Computed values

HgZnCdSe3 (Cc), +2% uniaxial strain along [010], other dimensions held; TPSSh; calculated smallest direct gap 0.890 eV
Sn<sub>4</sub>GeTe<sub>5</sub> (I4); DD-RSH-CAM; calculated smallest direct gap 0.619 eV
Sn₂SrBaN₄ (I4̄, No. 82), +0.5% [110] uniaxial strain; HSE06; calculated smallest direct gap 2.268 eV
CdZn3O4 (Amm2); LDA; calculated smallest direct gap 0.298 eV [measured: CdZn3O4 (alloy, P63mc): band gap 2.46 eV (film, near-band-edge luminescence)]
Zn<sub>3</sub>MgSe<sub>3</sub>Te (Amm2), (001) biaxial strain, ε<sub>∥</sub> = +3%, ε<sub>⊥</sub> = 0; PBEsol+D3(BJ); calculated smallest direct gap 0.943 eV
Ca<sub>3</sub>SeC<sub>3</sub> (Cmmm), +1% uniaxial deformation along [010]; DSH; calculated smallest direct gap 1.530 eV
ZrSrGe<sub>2</sub>O<sub>7</sub> (C2); HSE06; calculated smallest direct gap 5.811 eV
Al<sub>3</sub>InP<sub>4</sub> (Amm2), keeping the InAl<sub>3</sub>As<sub>4</sub> lattice; HISS; calculated smallest direct gap 2.593 eV
ZrGeO<sub>4</sub> (Cmmm); mTASK; calculated smallest direct gap 2.906 eV
CdSnO3 (Pnma); LDA; calculated smallest direct gap 0.785 eV [measured: band gap 3.0 eV (powder)]
GaSF (R3m), at 6 GPa; HSE06+D3; calculated smallest direct gap 4.904 eV
SiTe (Cmc2<sub>1</sub>), -2% (010) biaxial strain; HLE17; calculated smallest direct gap 0.699 eV
CdHg<sub>4</sub>S<sub>5</sub> (I-4m2); PBEsol0; calculated smallest direct gap 1.101 eV
C (Fd-3m); TPSS; calculated smallest direct gap 5.837 eV [measured: smallest direct gap 7.3 eV (diamond, Γ25'v to Γ15c)]
Li2HfCl6 (R-3); mBEEF; calculated smallest direct gap 4.821 eV
ZnMg<sub>4</sub>S<sub>5</sub> (R-3m); r²SCAN; calculated smallest direct gap 2.793 eV
β-cristobalite SiO<sub>2</sub> (I-42d); HSE06; calculated smallest direct gap 7.709 eV [measured: SiO2 (P42/mnm): optical gap 8.75 eV (single crystal, 290 K, optical absorption threshold)]
InNaS<sub>2</sub> (R-3m); LAK; calculated smallest direct gap 2.794 eV
tetragonal CHN (I4mm), at 1.5 GPa; DD-RSH-CAM; calculated smallest direct gap 11.19 eV
stannite SnZnCu<sub>2</sub>S<sub>4</sub>, +2.25% uniaxial deformation along [100]; HSE06; calculated smallest direct gap 1.201 eV; energy relative to the unstrained cell 1.641 meV/atom; uniaxial stress, positive in tension 1.187 GPa
tetragonal TiPbO<sub>3</sub>; GLLB-SC; calculated smallest direct gap 3.970 eV
PbCd<sub>2</sub>S<sub>2</sub>Te (Imm2); HISS; calculated smallest direct gap 2.352 eV; hole mass (harmonic mean over directions) 0.751 m_e; shear modulus (Hill average) 9.66 GPa; Young's modulus (Hill average) 26.45 GPa; Poisson's ratio (Hill average) 0.369; longitudinal speed of sound in a polycrystal 2.841 km/s
Bi<sub>2</sub>O<sub>3</sub> (R-3c); HISS+SOC; calculated smallest direct gap 3.799 eV [measured: Bi2O3 (β, tetragonal, P-421c): band gap 2.58 eV]
InGaAs2 (Cm), +0.75% biaxial strain in the (001) plane; HSE06; calculated smallest direct gap 0.624 eV [measured: unstrained Ga0.5In0.5As (alloy, F-43m): band gap 0.81 eV]